Task: estimate the DFT (PBE) result for HfN₃Ti₂ (#139) (+2.4% biaxial strain in the (100) plane, other dimensions held).
Answer: density of states within about 0.2 eV of the Fermi level 0.403 states/eV per atom, energy relative to the unstrained cell 21.60 meV/atom and mean in-plane stress, positive in tension 13.20 GPa

Q: What does revPBE give for SrZn2Sb2 (P-3m1)?
A: The density of states within about 0.2 eV of the Fermi level is 0.034 states/eV per atom.

Q: What does DFT (LDA) give for Al₂C₃Ti₅ (#166) (+1% biaxial strain in the (0001) plane)?
A: The density of states within about 0.2 eV of the Fermi level is 0.305 states/eV per atom, the energy relative to the unstrained cell is 3.114 meV/atom and the mean in-plane stress, positive in tension is 3.939 GPa.

Q: What does DFT (PBE) give for MgCd2GeO4 (P3m1)?
A: The density of states within about 0.2 eV of the Fermi level is 0.113 states/eV per atom.

Task: estimate the rSCAN result for MnP-type chromium(III) phosphide.
Answer: density of states within about 0.2 eV of the Fermi level 0.735 states/eV per atom

Task: estimate the DFT (r2SCAN) result for C₃Ru₄Si (#146).
Answer: density of states within about 0.2 eV of the Fermi level 0.489 states/eV per atom

Q: What does rev-vdW-DF2 give for WNbP2Br2 (P-6m2) (-0.8% biaxial strain in the (0001) plane)?
A: The density of states within about 0.2 eV of the Fermi level is 0.719 states/eV per atom, the energy relative to the unstrained cell is 1.371 meV/atom and the mean in-plane stress, positive in tension is -1.316 GPa.

Task: estimate the DFT (LDA) result for C₃Hf₂NZr₂ (#166) (-2.4% biaxial strain in the (0001) plane).
Answer: density of states within about 0.2 eV of the Fermi level 0.184 states/eV per atom

Task: estimate the LAK result for CsCl-type CuTi.
Answer: density of states within about 0.2 eV of the Fermi level 1.925 states/eV per atom and mean Fermi velocity 1.981 10⁵ m/s

Task: estimate the DFT (LDA) result for MoN₄Ti₂Zr (#160) (+3.6% biaxial strain in the (10-10) plane).
Answer: density of states within about 0.2 eV of the Fermi level 0.469 states/eV per atom

Task: estimate the r2SCAN+rVV10 result for MoReS₄ (#187).
Answer: density of states within about 0.2 eV of the Fermi level 0.547 states/eV per atom

Task: estimate the DFT (r2SCAN) result for GaSb (P4/mmm) (at 3 GPa).
Answer: density of states within about 0.2 eV of the Fermi level 0.430 states/eV per atom

Q: What does AM05 give for Al₂CuRh (#225) (+3.38% shear strain between [001] and [110])?
A: The density of states within about 0.2 eV of the Fermi level is 0.351 states/eV per atom, the mean Fermi velocity is 8.459 10⁵ m/s, the energy relative to the unstrained cell is 4.916 meV/atom and the shear stress is 3.686 GPa.

Q: What does DFT (PBE) give for TiTaO4 (P-4m2) (on the lattice of YTaO4)?
A: The density of states within about 0.2 eV of the Fermi level is 0.603 states/eV per atom, the spin polarisation near the Fermi level is 87.34 % and the largest spin moment on one atom is 0.547 μB.

Task: estimate the DFT (PBE) result for Cu3Fe (Fm-3m).
Answer: density of states within about 0.2 eV of the Fermi level 0.575 states/eV per atom, mean Fermi velocity 4.365 10⁵ m/s, spin polarisation near the Fermi level -46.14 % and largest spin moment on one atom 2.774 μB

Q: What does DFT (PBE) give for NiPt₂Si₄Ti (#6) (-2% biaxial strain in the (010) plane)?
A: The density of states within about 0.2 eV of the Fermi level is 0.544 states/eV per atom, the energy relative to the unstrained cell is 6.886 meV/atom and the mean in-plane stress, positive in tension is -3.902 GPa.

Task: estimate the DFT (PBE) result for TaNBr (Cmmm) (at 16 GPa).
Answer: density of states within about 0.2 eV of the Fermi level 0.358 states/eV per atom

Q: What does WC give for B2 MnNi (#221)?
A: The density of states within about 0.2 eV of the Fermi level is 0.759 states/eV per atom, the spin polarisation near the Fermi level is -66.25 % and the largest spin moment on one atom is 3.358 μB.

Q: What does AM05 give for HfTa2CN2 (P3m1)?
A: The density of states within about 0.2 eV of the Fermi level is 0.364 states/eV per atom.

Task: estimate the r2SCAN+rVV10 result for WVS2Se2 (P3m1) (+3% biaxial strain in the (0001) plane).
Answer: density of states within about 0.2 eV of the Fermi level 0.144 states/eV per atom, spin polarisation near the Fermi level 15.81 % and largest spin moment on one atom 1.147 μB

Q: What does DFT (r2SCAN) give for CrN₂Na (#122) (+1.6% biaxial strain in the (001) plane)?
A: The density of states within about 0.2 eV of the Fermi level is 0.279 states/eV per atom, the spin polarisation near the Fermi level is 100 % and the largest spin moment on one atom is 1.319 μB.

Q: What does DFT (PBE) give for BaSrRu2O6 (Amm2) (+3% uniaxial strain along [100])?
A: The density of states within about 0.2 eV of the Fermi level is 0.675 states/eV per atom, the largest spin moment on one atom is 0.000 μB, the energy relative to the unstrained cell is 7.741 meV/atom and the uniaxial stress, positive in tension is 6.775 GPa.

Q: What does r2SCAN+rVV10 give for TaZr2N3 (I4/mmm) (+4.5% uniaxial strain along [100], other dimensions held)?
A: The density of states within about 0.2 eV of the Fermi level is 0.385 states/eV per atom.

Q: What does DFT (LDA) give for fct iron platinum?
A: The density of states within about 0.2 eV of the Fermi level is 0.709 states/eV per atom, the mean Fermi velocity is 4.651 10⁵ m/s, the spin polarisation near the Fermi level is -36.04 % and the largest spin moment on one atom is 2.846 μB.
In experiments on it, the ordered moment is 2.8 μB (for Fe, by neutron diffraction, on a bulk sample).

Q: What does DFT (LDA) give for cubic monostrontium ruthenate (at 5 GPa)?
A: The density of states within about 0.2 eV of the Fermi level is 0.942 states/eV per atom, the spin polarisation near the Fermi level is 4.66 % and the largest spin moment on one atom is 0.258 μB.
In the lab, SrRuO3 (Pnma) shows an ordered moment of 1.4 μB (for Ru, at a low temperature, by neutron diffraction, on a powder).

Task: estimate the vdW-DF result for ordered HgSe₀.₅Te₀.₅ (#166).
Answer: density of states within about 0.2 eV of the Fermi level 0.627 states/eV per atom and mean Fermi velocity 4.652 10⁵ m/s

Q: What does DFT (LDA) give for InLiO (#123)?
A: The density of states within about 0.2 eV of the Fermi level is 0.144 states/eV per atom.

Q: What does DFT (r2SCAN) give for AlGa₂Mn₂ (#65)?
A: The density of states within about 0.2 eV of the Fermi level is 0.484 states/eV per atom, the spin polarisation near the Fermi level is -23.32 % and the largest spin moment on one atom is 3.301 μB.

Q: What does DFT (r2SCAN) give for Pt3PdGeSi3 (Pm)?
A: The density of states within about 0.2 eV of the Fermi level is 0.237 states/eV per atom.

Q: What does DFT (PBEsol) give for MoNbPt₂ (#25)?
A: The density of states within about 0.2 eV of the Fermi level is 0.516 states/eV per atom and the mean Fermi velocity is 5.084 10⁵ m/s.

Q: What does DFT (PBE) give for MoRuSe₂Te₂ (#10)?
A: The density of states within about 0.2 eV of the Fermi level is 0.466 states/eV per atom.

Q: What does DFT (PBE) give for Al₃Sc₂Ta₂ (#191)?
A: The density of states within about 0.2 eV of the Fermi level is 0.576 states/eV per atom.